Calculated properties

With r²SCAN, we obtain for CuAlSSe (space group Pmm2, no. 25) a calculated Eg of 1.56 eV.
Calculations on FeCo₃Cu₃O₈ (space group R3̄m, no. 166) with PBE+U yield an a-axis lattice constant of 6.545 angstrom and a cell parameter along the c axis of 15.81 angstrom.
Calculations on HfSiC₂ (space group P3m1, no. 156) with RPBE yield an atomic volume of 13.5 A^3/atom.
With PET-OMat-S (machine-learned potential), we obtain for ZnSbS (space group Pnma, no. 62) an atomic volume of 26.2 A^3/atom.
Calculations on ferroelectric LiTaO3 (space group R3c) (+2.4% biaxial strain in the (11-20) plane) with PBEsol yield a reciprocal of the direction-averaged inverse hole effective mass of 1.737 m₀, a strain energy of 10.05 meV per atom and an average in-plane stress (σxx + σyy)/2 (tensile > 0) of 6.443 GPa.
With PBEsol, we obtain for SrPbZrTiO₆ (space group Pmm2, no. 25) (lattice parameters set to BaSrZrTiO₆ values) an average nearest-neighbor distance of 2.064 angstrom and a mean distance d_avg of the 12 nearest atoms from the Pb site of 2.916 angstrom.
Calculations on Y₂CuS₄ (space group I4/mmm, no. 139) with SevenNet-0 (machine-learned potential) yield an elastic tensor component C11 of 170.8 GPa, an elastic tensor component C12 of 50.05 GPa, an elastic tensor component C13 of 62.10 GPa, an elastic tensor component C33 of 168.7 GPa and an elastic tensor component C44 of -241.5 GPa.
With PBEsol, we obtain for AsNbS₄ (space group P6̄m2, no. 187) a near-Fermi-level density of states (DOS, window half-width ≈ 0.2 eV) of 0.664 states/eV per atom.
With SevenNet-0 (machine-learned potential), we obtain for Ge₂STe (space group Cm, no. 8) (+2.4% [100] uniaxial strain, lateral dimensions fixed) (remark: doubtful: it relaxed to a cell whose proportions differ from the given one's by over 8%) a strain energy of 1.542 meV per atom and a uniaxial stress (+ tensile, − compressive) of 0.686 GPa.
With HSE06@PBE, we obtain for Li₂TaNbS₆ (space group R3, no. 146) (+2% biaxial strain in (0001), no Poisson relaxation) a calculated smallest direct gap of 1.970 eV.
Experimentally, LaAlO3 (R-3c) has a band gap of 5.6 eV (perovskite). Calculations on rhombohedral LaAlO3 (space group R-3c) with HSE06+D3(BJ) yield a calculated Eg of 5.55 eV.
With PBE, we obtain for Ga₅P₃As₂ (space group R3m, no. 160) (lattice parameters set to Al₅P₃As₂ values) a min. optical phonon freq. at Γ (imag. as negative) of 47.35 cm-1.
With PET-OMat-S (machine-learned potential), we obtain for CoPtNi₂ (space group R3m, no. 160) a G_Hill of 97.26 GPa, a Young's modulus (Voigt–Reuss–Hill average) of 252.1 GPa, an elastic tensor component C11 of 372.2 GPa, an elastic tensor component C12 of 147.4 GPa, an elastic tensor component C13 of 114.6 GPa and an elastic tensor component C33 of 359.4 GPa.
In experiments on CoPt (P4/mmm), the net moment is 1.2 μB/atom. Calculations on CoPt (space group P6₃/mmc, no. 194) (moments aligned ferromagnetically) with WC yield a net magnetization of 1.09 μB/atom.
Calculations on PbSiC₂ (space group P3m1, no. 156) (-3% biaxial strain in (0001), no Poisson relaxation) with HSE06@PBE yield a calculated Eg of 1.26 eV.
Calculations on Pb₂TiSnO₆ (space group I4mm, no. 107) (at a pressure of 3 GPa) with PBE (remark: doubtful: the cell's symmetry or starting geometry may have kept it from a lower structure) yield a reciprocal of the direction-averaged inverse hole effective mass of 0.646 m₀.
As measured, Si0.5Ge0.5 (diamond-type random alloy, Fd-3m) has a highest zone-centre phonon of 490 cm⁻¹ (film, 300 K, Raman scattering). With PET-OMat-S (machine-learned potential), we obtain for wurtzite SiGe (remark: without LO-TO splitting) an ω_max(Γ) of 398 cm-1.
With PBE+D3(BJ), we obtain for HfSnS₄ (space group P3̄m1, no. 164) (remark: without LO-TO splitting) an ω_max(Γ) of 353 cm-1.
Calculations on TiSn₃S₅Se₃ (space group P3m1, no. 156) (uniaxial strain ∥ [11̄00]: -1.2%) with PBE+D3(BJ) yield a uniaxial stress (+ tensile, − compressive) of -1.329 GPa.
Calculations on HfZr3O8 (space group Pmm2) (-3% biaxial strain in the (001) plane) with MACE-MPA-0+D3(BJ) (machine-learned potential) yield a strain energy of 36.19 meV per atom and an average in-plane stress (σxx + σyy)/2 (tensile > 0) of -17.48 GPa.
With PBEsol, we obtain for CaBaH₄ (space group P6̄m2, no. 187) a reciprocal of the direction-averaged inverse hole effective mass of 0.251 m₀.
Calculations on Ba2ZrNbO6 (space group Fm-3m) with PBE yield a near-Fermi-level density of states (DOS, window half-width ≈ 0.2 eV) of 0.223 states/eV per atom, a G_Hill of 86.32 GPa, a Young's modulus (Voigt–Reuss–Hill average) of 219.2 GPa, a ΔE (vs. P4/mmm phase) of -2.72 meV per atom, a νH of 0.270 and a polycrystalline longitudinal sound velocity of 6.574 km/s.
With PBE, we obtain for Er₄NiAs (space group P4/mcc, no. 124) an atomic volume of 24.0 A^3/atom.
Calculations on CoRu₃GeSi₃ (space group Pm, no. 6) with PBEsol yield a ΔEf of -0.51 eV atom⁻¹.
With AM05, we obtain for Ti₂PdNiSi₄ (space group Pm, no. 6) (at a pressure of 4.5 GPa) a near-Fermi-level density of states (DOS, window half-width ≈ 0.2 eV) of 0.441 states/eV per atom.
Calculations on MgIn₂SiO₆ (space group P6̄m2, no. 187) with MACE-MPA-0 (machine-learned potential) yield an atomic volume of 11.8 A^3/atom.
Calculations on Ti₂NiCu (space group P2₁/m, no. 11) (uniaxial strain ∥ [001]: +0.75%) with EAM (force field) yield a strain energy of 0.175 meV per atom and a uniaxial stress (+ tensile, − compressive) of 0.527 GPa.
With LDA, we obtain for NbMoS₄ (space group P6̄m2, no. 187) (+1% [11̄00] uniaxial strain, lateral dimensions fixed) a near-Fermi-level density of states (DOS, window half-width ≈ 0.2 eV) of 0.429 states/eV per atom.
With LDA, we obtain for PbBi₂TiO₆ (space group R3, no. 146) ((0001) biaxial strain, ε = +1%) a calculated Eg of 1.96 eV.
Experiment gives GaP (P63mc) a band gap of 2.19 eV (nanostructure, film, 10 K, photoluminescence excitation). With HSE06@PBE, we obtain for hexagonal GaP a calculated Eg of 2.03 eV.
With PBE, we obtain for HfZrO₄ (space group I4₁/a, no. 88) a ΔE (vs. Pc phase) of 13.75 meV per atom.
As measured, Sn (Fd-3m) has a volume of 34.19 Å³/atom (diffraction). With r²SCAN, we obtain for alpha-Sn an atomic volume of 35.4 A^3/atom.